Simulation summary

formula, space group, case, functional, remark, result, experiment
Mg3ZnSe3S, P4/mmm, -, PBEsol, -, mass per unit volume 4.429 g/cm³; mean NN distance 2.665 angstrom; length of lattice vector a 5.330 angstrom; lattice constant c 5.375 angstrom; average bond length from S to its 6 closest atoms 2.673 angstrom; average bond length from Se to its 6 closest atoms 2.673 angstrom, -
In3PAs2, Imm2, "(010) surface, 19.0 Å film", r2SCAN, -, electron affinity (EA) 4.1 eV, -
rutile (TiO2), -, -, PBEsol, -, volume per atom 10 Å^3/atom, "volume 10.39 Å³/atom (300 K, diffraction)"
PtNiSi2 (100) surface, Pmn21, 5.2 Å thin film, LDA, -, surface energy σ 1.9 J m⁻², -
ordered InAs0.5Sb0.5, P3m1, -, PBE, -, volume per atom 33 Å^3/atom, -
ZrMoSe2Te2, Pm, -, PET-OMAD-S (machine-learned potential), doubtful: it includes the strain energy of another functional's geometry, formation enthalpy -0.7 eV atom⁻¹, -
BaCoNiAs2, I-4m2, "(100) surface, 8.1 Å film", PBE, -, mean NN distance 2.507 angstrom; height difference between the highest and lowest nuclei in the film 6.441 angstrom; separation of the closest pair of atoms 2.258 angstrom, -
InAuCuSb (11-20) surface, P3m1, 6.5 Å thin film, PBEsol, -, work function φ 4.5 eV, -